According to GGA-PBE, Zr3Os5Al (R-3m) has a calculated electronic band gap of 0.00 eV.
According to HSE, CsGaI4 (F-43m) has a calculated electronic band gap of 2.93 eV.
At the HSE level, ordered Mg0.5Hg0.25Zn0.25Po (I-42m) shows a calculated electronic band gap of 0.61 eV.
According to GGA-PBE, SmRhTe (F-43m) (remark: 4f levels left out) has a calculated electronic band gap of 0.37 eV.
At the r²SCAN level, CaMgRh3Si (R-3m) shows a calculated electronic band gap of 0.00 eV.
At the HSE level, Cs2HfF6 (Fm-3m) shows a calculated electronic band gap of 9.48 eV.
At the r²SCAN level, RbGaSi3As4 (Cm) shows a calculated electronic band gap of 0.93 eV.
According to HSE, BaSrSn (Pnma) has a calculated electronic band gap of 0.47 eV.
At the HSEsol level, KInSe2 (I-42d) shows a calculated electronic band gap of 2.26 eV. Experiment gives KInSe2 (C2/c) a band gap of 2.71 eV (film, UV/visible spectroscopy).
According to HSE, SrCaO2 (R-3m) has a calculated electronic band gap of 4.89 eV.
According to r2SCAN+rVV10, LaPdAs (P63/mmc) has a calculated electronic band gap of 0.00 eV.
According to HSE, TlSrI3 (Pnma) has a calculated electronic band gap of 4.02 eV.
At the r2SCAN0 level, CsPF6 (R-3m) shows a calculated electronic band gap of 11.37 eV.
At the DD-r2SCANH with spin-orbit coupling level, PaO2Cl (P63/mmc) shows a calculated electronic band gap of 4.49 eV.
At the r²SCAN level, Sr2As2O3Se2 (C2/c) shows a calculated electronic band gap of 2.39 eV.
According to HSEsol, NaNbS2 (P-6m2) has a calculated electronic band gap of 0.97 eV.
At the HSE level, CsK2As (Fm-3m) shows a calculated electronic band gap of 1.46 eV.
At the PBE0 level, SrThF6 (P-6m2) shows a calculated electronic band gap of 8.82 eV.
According to r2SCAN+rVV10, Pb2PdBr6 (P21/c) has a calculated electronic band gap of 1.34 eV.
At the r²SCAN level, Ba5Fe11O20(BO3) (R3) shows a calculated electronic band gap of 1.36 eV.
According to HSE, TlGeTe3 (R-3) has a calculated electronic band gap of 0.14 eV.
At the r2SCAN+rVV10 level, LiAuS (Fddd) shows a calculated electronic band gap of 1.63 eV.
At the r2SCAN+rVV10 level, GdBO3 (P21/c) shows a calculated electronic band gap of 4.75 eV.
According to r2SCAN+D4, Ge5Sb2Te5 (Pm) has a calculated electronic band gap of 0.00 eV.